Simulation summary

## double perovskite La2MgSnO6, (0 1 0)-oriented surface
r2SCAN+rVV10 results
semilocal electron affinity: 1.57 eV
semilocal ionisation energy: 6.43 eV

## monoclinic CaTe3O8 (C2/c, monoclinic)
derived from HSE06, and from the study of self-trapping (r2SCAN, with the carrier's self-interaction removed), with any spin-orbit correction results
theoretical band gap, with any spin-orbit shift, less the depth of the self-trapped hole's level: 2.39 eV

## trigonal MgPt2Ga2 (P-3m1, trigonal), (11-20)-oriented surface
DFT (r2SCAN) results
work function: 4.33 eV

## cubic Fe (Im-3m, cubic), NSP calculation
DFT (r2SCAN) results
volume: 10.1 Å³/atom
experiment: Fe (Im-3m): volume = 11.84 Å³/atom (diffraction)

## tetragonal Ca2LaGeN (P4/mmm, tetragonal), (1 0 1)-oriented surface
DFT (r2SCAN) results
surface energy: 0.92 J/m2

## Pd3CuGa (Cmcm)
DFT (r2SCAN) results
shear modulus: 52 GPa
Young's modulus: 142 GPa

## Sb3O2F5 (P2/c)
r2SCAN+rVV10 results
density: 5.01 g/cm³
energy above competing phases: -8 meV/atom
cohesive energy: 4.03 eV/atom

## Rh5HgGa4 (P4/mmm), (110) surface
DFT (r2SCAN) results
work function: 4.79 eV

## rhombohedral ZrSnO3 (R-3, rhombohedral), interstitial copper atom
r2SCAN+rVV10, against HSE06's band edges results
defect's donor level, below the conduction-band bottom: 1.02 eV
defect's acceptor level, above the valence-band top: 1.93 eV
defect's deepest level, from the nearer band edge: 1.02 eV

## orthorhombic perovskite ScAlO3
a search for hops corrected in HSE06 (with a learned potential, which alone relaxed some or all structures) results
migration barrier for interstitial H in all three directions, by HSE06: 0.661 eV

## Na2B2Se7 (C2/c), (10-1) surface
DFT (r2SCAN) results
surface energy: 0.14 J/m2

## tetragonal MgIr2Si (P4/mmm, tetragonal)
DFT (r2SCAN) results
shear modulus: 98 GPa
Young's modulus: 251 GPa

## orthorhombic MgPdAl (Pnma, orthorhombic)
DFT (r2SCAN) results
formation energy: -0.64 eV/atom

## orthorhombic TiSnSb (Fddd, orthorhombic)
DFT (r2SCAN) results
bulk modulus: 91 GPa

## orthorhombic ZnSiAsP (I2_12_12_1, orthorhombic), (1 0 2)-oriented surface, slab: large
the study of adsorption in HSE06+D4 (starting from r2SCAN's structures) results
adsorption energy of O by HSE06+D4: 0.09 eV
adsorption energy of S by HSE06+D4: -0.52 eV
adsorption energy of O less that of S by HSE06+D4: 0.61 eV

## trigonal MgCd5P2Cl6 (P-3m1, trigonal)
r2SCAN+rVV10 results
formation energy: -1.13 eV/atom

## tetragonal HoMn2Ge2 (I4/mmm, tetragonal)
DFT (r2SCAN) results
bulk modulus: 87 GPa

## rhombohedral CdAl4As3PSe (R3m, rhombohedral), neutral aluminum vacancy
DFT (r2SCAN) results
change of the net moment by a vacancy: 1 μB

## HfZn3 (P63/mmc), (10-10) surface, slab: large
RPBE results
adsorption energy of OH by RPBE: -0.52 eV

## hexagonal MnSn (P6/mmm, hexagonal)
DFT (r2SCAN) results
bulk modulus: 63 GPa

## triclinic Ga3Ir(NO2)4(NO3)16 (P1, triclinic), (0 1 1)-oriented surface
DFT (r2SCAN) results
remark: perhaps lowered by a distortion
surface energy: 0.10 J/m2

## trigonal GeAs4Te7 (P-3m1, trigonal), magnesium replacing arsenic
the study of a defect (r2SCAN+rVV10, against HSE06's band edges) results
defect's formation energy in mid-gap, under the growth that favours it: -0.01 eV

## monoclinic KLaSiSe4 (P2_1, monoclinic)
DFT (r2SCAN) results
net magnetic moment: 0.00 μB/atom

## rhombohedral Pb7Sn24BTe32 (R3m, rhombohedral)
HSEsol results
volume: 31.9 Å³/atom

## delafossite CuAlO2 (R-3m), interstitial Fe
the study of a defect (r2SCAN, against HSE06's band edges) results
defect's formation energy in mid-gap, under the growth that favours it: 5.64 eV
interstitial's formation energy in mid-gap, from its element: 4.05 eV

## rhombohedral Na4CdP2 (R-3m, rhombohedral)
DFT (r2SCAN) results
volume: 26.3 Å³/atom

## hexagonal Zr3Cu4Ge2 (P-62m, hexagonal)
DFT (r2SCAN) results
density: 7.86 g/cm³
energy above competing phases: -18 meV/atom
cohesive energy: 5.01 eV/atom
states at Fermi level: 0.36 per eV per atom

## Ruddlesden-Popper Ba2ZrO4 (I4/mmm, tetragonal), antisite barium on the zirconium sublattice
the study of a defect in DD-RSH-CAM (with r2SCAN's lattice and size correction) results
defect's donor level by DD-RSH-CAM, below the conduction-band bottom: 3.74 eV
defect's acceptor level by DD-RSH-CAM, above the valence-band top: 2.61 eV
defect's deepest level by DD-RSH-CAM, from the nearer band edge: 2.64 eV

## Ag2BiCuSe4 (I-42m)
r2SCAN+rVV10 results
formation energy: -0.12 eV/atom

## CdIn2F4 (I4/mmm)
r2SCAN+rVV10 results
density: 5.43 g/cm³
energy above competing phases: 174 meV/atom
cohesive energy: 3.45 eV/atom

## TaTe5 (Cmcm), (021) surface
vdW-DF3-opt2 results
surface energy: 0.24 J/m2

## La2InO2 (I4/mmm)
DFT (r2SCAN) results
elongation of the equilibrium shape: 1
flatness of the equilibrium shape: 1.219
mean surface energy of the equilibrium shape: 0.70 J/m²
formation energy of a 5 nm particle: -2.520 eV per atom